DFT results

HfTiCrN₃ in P3m1, +2.4% uniaxial strain along [0001] / GGA-PBEsol / volume: 10 A^3/atom
barium monosilicide in Cmcm, +1.5% biaxial strain in the (001) plane / SevenNet-0 (machine-learned potential) / volume: 32 A^3/atom; vs measured: unstrained BaSi (Cmcm): volume 30.97 Å³/atom (diffraction)